triclinic Ti3GaNdPb2SrO12 in P1; r2SCAN; cell volume per atom: 12.0 Å³ per atom
Sr3Ga3TaSi2O14 in P321, (10-10) surface, against: SiC; HSE06, as a correction to r²SCAN; HSE06-calculated ionization energy (IE): 8.03 eV; E_vac − EC (HSE06): 2.23 eV
rhombohedral Be12CON6 in R-3; r2SCAN; net spin moment: 0.00 Bohr magnetons per atom
Ba2Nb7O6N4 in I4/mmm; r2SCAN; rigidity modulus: 76 GPa; Young's modulus E: 201 GPa
orthorhombic LiRbO in Cmce, (100) surface; HSE06, as a correction to r²SCAN; HSE06 ionisation potential (IP) for the lowest-energy facet: 2.17 eV; E_vac − EC (HSE06): -1.55 eV
MoPt2-type Pt2V; r2SCAN; maximum local magnetic moment: 1.11 μ_B; Js: 0.00 T; magnitude of the spin polarization at the Fermi level: 0.00 %; energy gain of the FM state over the most stable alternative spin configuration: -53 meV per magnetic atom
orthorhombic In2BiSbS6 in Pmn21; r²SCAN+rVV10; cell volume per atom: 23.8 Å³ per atom
orthorhombic lithium copper vanadate; r2SCAN; net spin moment: 0.00 Bohr magnetons per atom; vs experiment: saturation moment per atom = 0.1643 μB (single crystal, in a saturating field, along c, 1.3 K, pulsed-field magnetisation)